Simulation summary

Li2NiMnO4 (P2/c) was studied in DFT (PBE), where its E_form equals -1.65 eV per atom. Within r2SCAN+rVV10, Cu3Mo2Cl9 (Cm) is found to have a maximum local moment m_max of 1.65 μB and a magnetisation μ0M of 0.00 T. RuAgF8 (P4/nmm) was studied in DFT (PBE), where its mean atomic volume equals 21.6 A^3/atom. Within r2SCAN meta-GGA, AuLu2NaO4 (R-3m) is found to have a mass per unit volume of 9.05 g/cm³, a signed distance to the hull of all other phases (positive above) of 110 meV atom⁻¹ and a cohesive energy of 5.74 eV per atom. Within r2SCAN meta-GGA, Ti3Li4O8 (C2) is found to have an E_form of -2.95 eV per atom. Within r2SCAN meta-GGA, GaNbHfC (P3m1) is found to have a mass per unit volume of 9.63 g/cm³, a signed distance to the hull of all other phases (positive above) of 83 meV atom⁻¹, a cohesive energy of 6.48 eV per atom and a total density of states (TDOS) at EF of 0.36 per eV per atom. Within DFT (PBE), orthorhombic SnTi3 is found to have a mass per unit volume of 6.02 g/cm³, a cohesive energy of 5.05 eV per atom and a total density of states (TDOS) at EF of 0.81 per eV per atom. Measurements on SnTi3 (P63/mmc) find a density of 6 g/cm³. NiK4O4 (P42/nmc) was studied in r2SCAN meta-GGA, where its total magnetic moment per atom equals 0.00 Bohr magnetons per atom. Within r2SCAN meta-GGA, PtUAs (P63mc) is found to have a mass per unit volume of 13.34 g/cm³, a signed distance to the hull of all other phases (positive above) of -8 meV atom⁻¹, a cohesive energy of 5.67 eV per atom and a total density of states (TDOS) at EF of 0.49 per eV per atom. Within HSE06 hybrid DFT, LuThO2N (P3m1) is found to have a mean atomic volume of 14.9 A^3/atom. ZrCuSiAs-type MnLaAsO was studied in r2SCAN meta-GGA, where its maximum local moment m_max equals 3.91 μB, its magnetisation μ0M equals 0.00 T and its lowest energy among non-FM spin configurations, referenced to FM equals -475 meV per magnetic atom. Experiment gives it an ordered moment of 3.34 μB (tetragonal, powder, for Mn, 2 K, neutron diffraction). Ac2SrS4 (I-42d) was studied in r2SCAN meta-GGA, where its E_form equals -2.53 eV per atom. Within r2SCAN meta-GGA, Co3Pt (I4/mmm) is found to have an E_form of -0.07 eV per atom. LaVS3 (Pnma) was studied in r2SCAN+rVV10 (remark: the magnetic order is undecided), where its total magnetic moment per atom equals 0.40 Bohr magnetons per atom. Within r2SCAN+rVV10, ordered HgBr0.5Cl0.5 (I4mm) is found to have a mean atomic volume of 28.4 A^3/atom. LiHoC2N4 (C2/c) was studied in r2SCAN+rVV10, where its mean atomic volume equals 12.0 A^3/atom. IrSbAs (P21/c) was studied in r2SCAN meta-GGA, where its mass per unit volume equals 10.81 g/cm³, its signed distance to the hull of all other phases (positive above) equals -30 meV atom⁻¹ and its cohesive energy equals 4.70 eV per atom. Experimentally, it has a density of 11.04 g/cm³ (arsenopyrite, 298 K). RbLi2NiF6 (P-1) was studied in r2SCAN+U, where its mass per unit volume equals 3.53 g/cm³ and its signed distance to the hull of all other phases (positive above) equals 80 meV atom⁻¹. Within r2SCAN meta-GGA, PtSr2GeO6 (Fm-3m) is found to have a calculated band gap Eg of 0.00 eV. Pb6PrLi2 (I4/mmm) was studied in r2SCAN meta-GGA, where its E_form equals -0.24 eV per atom. Within r2SCAN+D4, H2N2O6Cl2 (P21/c) is found to have a mass per unit volume of 1.92 g/cm³ and a signed distance to the hull of all other phases (positive above) of 25 meV atom⁻¹. LaPbTlSe6 (I422) was studied in r2SCAN meta-GGA, where its mean atomic volume equals 28.5 A^3/atom. Within r2SCAN+U, Mn3Li2F8 (P-1) is found to have a mass per unit volume of 3.62 g/cm³ and a signed distance to the hull of all other phases (positive above) of 22 meV atom⁻¹. Within r2SCAN meta-GGA, Ta3C2N (R3m) is found to have an E_form of -0.84 eV per atom.